Computed values

According to DFT-LDA, Cd3ZnSe4 (P3m1) has an atomic volume of 26 Å³/atom. According to HSE06 hybrid DFT, Al2 Bi5 In4 P1 (P3m1, #156) has an atomic volume of 34 Å³/atom. At the DFT-LDA level, La2PdCu (Amm2) shows an atomic volume of 24 Å³/atom. According to DFT (PBEsol), Ag2 P1 Sb1 Sr2 (Amm2, #38) has an atomic volume of 25 Å³/atom. At the r²SCAN+D3(BJ)-ATM level, bismuth tin oxide (Bi2Sn2O7) (C2/m, #12) shows an atomic volume of 17 Å³/atom. According to HSE06 hybrid DFT, Ge1 Nb4 Sc4 Sn3 (I4mm, #107) has an atomic volume of 21 Å³/atom. At the AM05 level, anti-ReO3 tricopper nitride (uniaxial [111] strain of +3%) shows an atomic volume of 13 Å³/atom. When unstrained Cu3N (Pm-3m) is measured, the volume is 13.87 Å³/atom (diffraction). According to r2SCAN meta-GGA, Ba1 Li2 Te2 (P-3m1, #164) has an atomic volume of 31 Å³/atom. At the HISS level, Ge2 Nb1 Ta1 Zr2 (Immm, #71) (-1.5% (001) biaxial strain) shows an atomic volume of 18 Å³/atom. According to r²SCAN+D3(BJ)-ATM, Ba4 P2 S1 (Cmce, #64) has an atomic volume of 38 Å³/atom. According to MACE-MPA-0 (machine-learned potential), CsKPdSi2 (P-6m2) has an atomic volume of 40 Å³/atom. At the PET-OMat-S (machine-learned potential) level, Ru4 Ta1 Ti3 (P4/mmm, #123) shows an atomic volume of 15 Å³/atom. At the vdW-DF3-opt1 level, Ca1 Ge2 Ir1 Ru1 (I-4m2, #119) shows an atomic volume of 18 Å³/atom. According to vdW-DF-cx, Bi3 Cu1 Hf2 (P-4m2, #115) has an atomic volume of 23 Å³/atom. According to vdW-DF2, Hg1 I4 Sr2 (R-3m, #166) has an atomic volume of 50 Å³/atom. According to PET-OMAD-S (machine-learned potential), Ag5 Ca3 La3 Mg1 (Imm2, #44) has an atomic volume of 26 Å³/atom. At the DFT (PBEsol) level, Al2 C1 N1 O1 Y1 (R-3m, #166) shows an atomic volume of 12 Å³/atom. At the OFR2 level, KNa2Sb (R3m) shows an atomic volume of 37 Å³/atom. According to DFT (PBEsol), tricalcium diantimonide (Ca3Sb2) (P-3m1, #164) has an atomic volume of 32 Å³/atom. According to r2SCAN meta-GGA, ReB2-type RuB2 (P63/mmc) has an atomic volume of 9 Å³/atom. Experimentally, RuB2 (Pmmn) has a volume of 8.97 Å³/atom (diffraction). According to SCAN, LiBaAs (P-6m2) has an atomic volume of 27 Å³/atom. At the PET-OMat-S (machine-learned potential) level, Na2Ag2ThS4 (C2/m) shows an atomic volume of 24 Å³/atom. At the HISS level, As1 Bi3 Ca2 Sr2 Zn2 (Cm, #8) shows an atomic volume of 30 Å³/atom. According to HSE06 hybrid DFT, Au1 Bi1 O1 Te1 (Cmme, #67) (at a pressure of 4.5 GPa) has an atomic volume of 21 Å³/atom. At the DFT-LDA level, MgTiCuZn (F-43m) shows an atomic volume of 14 Å³/atom. According to DFT-LDA, L12 TaCo3 (Pm-3m) (+2.4% biaxial strain in the (111) plane) has an atomic volume of 12 Å³/atom. In the lab, unstrained TaCo3 (Pm-3m) shows a volume of 12.36 Å³/atom (diffraction). At the r²SCAN+D3(BJ)-ATM level, At1 Ba2 O6 Rb1 (R-3, #148) shows an atomic volume of 18 Å³/atom. At the HSE06 hybrid DFT level, As2 In5 N1 P2 (R3m, #160) (-2.4% (0001) biaxial strain) shows an atomic volume of 24 Å³/atom. At the HSE06 hybrid DFT level, D019 YMg3 shows an atomic volume of 25 Å³/atom. At the r2SCAN meta-GGA level, Mo1 Ta4 (R-3m, #166) (uniaxial [11-20] strain of +1.5%) shows an atomic volume of 18 Å³/atom. At the MACE-MPA-0 (machine-learned potential) level, BaSr2Ca2Te5 (C2/m) shows an atomic volume of 37 Å³/atom. At the SCAN+rVV10 level, C3 Ge1 Sn1 (R-3m, #166) shows an atomic volume of 13 Å³/atom.